Formula, Space group, Case, Method, Remark, Result, experiment
NbTlBa₂O₆, "R3̄, No. 148", "neutral Ba-site vacancy, 40-atom cell", DD-RSH-CAM, -, calculated gap between filled and empty levels 0.000 eV; net spin moment of the cell 2 μB; largest spin moment on one atom 0.148 μB, -
MnMgLi₂F₆, "R3, No. 146", "Pt substitutional on Li (site 1 of 2), 1 in 8", hybrid DFT (HSE06), -, calculated gap between filled and empty levels 2.523 eV; net spin moment of the cell 21 μB; largest spin moment on one atom 4.645 μB, -
TiAlScO₅, "Cmc2₁, No. 36", "F substitutional on O (site 4 of 5), 1 in 30", DD-RSH-CAM, -, calculated gap between filled and empty levels 4.479 eV; net spin moment of the cell 1 μB; largest spin moment on one atom 0.901 μB, -
FeCrTl₂F₆, "I4/mmm, No. 139", "neutral Fe self-interstitial, 30-atom cell", DFT-PBEsol, -, calculated gap between filled and empty levels 0.000 eV, -
stannite-type SnZnCu₂Se₄, -, -, LC-ωPBE, -, calculated gap between filled and empty levels 5.453 eV, -
Al₂Ga₂P₃Sb, "Amm2, No. 38", -, DFT-PBEsol, -, calculated gap between filled and empty levels 0.137 eV, -
Nb₂CSTe, "P3m1, No. 156", "Sb substitutional on Te, 1 in 7", rev-vdW-DF2, -, calculated gap between filled and empty levels 0.000 eV, -
3R-GaCuO₂, -, "Zr substitutional on Cu, 25% Zr", TASK, "doubtful: the moment doesn't fit the electron count, so bands are partly filled on this k-mesh", calculated gap between filled and empty levels 0.000 eV, -
Rh₃La₇, "P6₃mc, No. 186", -, r2SCAN+rVV10, -, calculated gap between filled and empty levels 0.000 eV, -
Al₅GaAs₂Sb₄, "P3m1, No. 156", "neutral As-site vacancy (site 2 of 2), 48-atom cell", DFT (r2SCAN), "doubtful: the moment doesn't fit the electron count, so bands are partly filled on this k-mesh", calculated gap between filled and empty levels 0.000 eV, -
NbTa₃O₁₀, "Cm, No. 8", "N substitutional on O (site 8 of 8), 5% N", optB86b-vdW, -, calculated gap between filled and empty levels 0.906 eV, -
ZrHf₃O₈, "Pm, No. 6", "P substitutional on O (site 2 of 8), 1 in 16", hybrid DFT (HSE06), -, calculated gap between filled and empty levels 1.513 eV; net spin moment of the cell 1 μB; largest spin moment on one atom 0.435 μB, -
Rb2MnF5, P4/mmm, -, hybrid DFT (HSE06), -, calculated gap between filled and empty levels 4.155 eV; largest spin moment on one atom 3.461 μB, "ordered moment 3.3 μB (for Mn, neutron powder diffraction)"
Bi₃TeS₂, "P3̄m1, No. 164", "P substitutional on S (6-fold site), 1 in 12", SCAN+rVV10, -, calculated gap between filled and empty levels 0.000 eV, -
SrSiO3, Pm-3m, "Er substituting for Sr, 1 in 8", DFT (r2SCAN), -, calculated gap between filled and empty levels 0.000 eV, -
SnSi₇C₂Ge₆, "Cm, No. 8", "P substitutional on C (4-fold site), 1 in 6", hybrid DFT (HSE06), -, calculated gap between filled and empty levels 0.000 eV, -
CaFeOSe, Pnma, "neutral Ca vacancy, 32-atom cell", DFT (r2SCAN), -, calculated gap between filled and empty levels 0.069 eV, -
MoV₂TiO₁₀, "P4, No. 75", "neutral Cu at an interstitial site, 28-atom cell", hybrid DFT (HSE06), -, calculated gap between filled and empty levels 0.000 eV, -
GaCr₄AuS₈, "F4̄3m, No. 216", "neutral Cr-site vacancy, 28-atom cell", r2SCAN+rVV10, not the ground state, calculated gap between filled and empty levels 0.143 eV, -
Ge₂As₂Te₅, "P3̄m1, No. 164", "Pb substitutional on Te (next to 3 As), 5% Pb", DFT (LDA), -, calculated gap between filled and empty levels 0.000 eV, -
Al₄PAsSb₂, "R3m, No. 160", "neutral Al antisite on the Sb site (site 2 of 2), 32-atom cell", hybrid DFT (HSE06), -, calculated gap between filled and empty levels 0.000 eV, -
chalcopyrite InCuTe₂, -, "Cd substitutional on In, 1 in 8", DFT-PBEsol, -, calculated gap between filled and empty levels 0.000 eV, -
Sr3Lu4O9, R3, "Ti substituting for Lu (site 3 of 4), 1 in 8", DD-RSH-CAM, -, calculated gap between filled and empty levels 4.370 eV; net spin moment of the cell 1 μB; largest spin moment on one atom 0.792 μB, -
Sb₄SSeTe₄, "R3m, No. 160", -, rVV10, -, calculated gap between filled and empty levels 0.073 eV, -